DFT results

Compound & Space group & Case & Method & Remark & Result & lab value \\
\hline
HfGe3Si2N8 & R3m & - & r2SCAN & - & ρ 6.708 g/cm³; mean nearest-neighbour distance 1.886 angstrom; a-axis lattice constant 5.841 angstrom; unit cell dimension c 14.19 angstrom; Hf-site bond length averaged over the 4 nearest neighbours 1.989 angstrom & - \\
BaSrIrNiO$_{6}$ & F-43m & - & LDA & doubtful: the cell isn't fully relaxed & largest atomic spin magnetic moment 0.000 μ_B; mixing enthalpy with respect to Fm-3m Ba$_{2}$IrNiO$_{6}$ and Fm-3m Sr$_{2}$IrNiO$_{6}$ 23.99 meV/atom & - \\
cadmium diphosphide (CdP$_{2}$) & Pna2$_{1}$ & +1.2% biaxial strain in the (001) plane & PET-OMat-S (machine-learned potential) & without LO-TO splitting & maximum zone-center phonon frequency (no LO-TO splitting) 444 cm⁻¹ & unstrained CdP2 (P43212): highest zone-centre phonon = 465.7 cm⁻¹ (single crystal, infrared reflectance) \\
Y$_{4}$Ga$_{2}$Al & R-3m & - & PBEsol & - & atomic volume 24 Å^3/atom & - \\
Ba$_{2}$Cd$_{2}$Au$_{4}$LiZn & C222 & - & HSE06 & - & computed band gap E$_{g}$ 0.0 eV & - \\
solid hydrogen peroxide (HO) & P41212 & +1.6% biaxial strain in the (110) plane & r2SCAN+D3(BJ) & - & lowest zone-centre optic mode frequency (negative when imaginary) 93.21 cm⁻¹ & - \\
CsYIn$_{2}$Br$_{6}$ & R3 & - & r2SCAN & - & atomic volume 41 Å^3/atom & - \\
Co$_{2}$PdPt$_{5}$ & I4/mmm & +1.2% uniaxial strain along [001] & EAM (force field) & - & atomic volume 14 Å^3/atom & - \\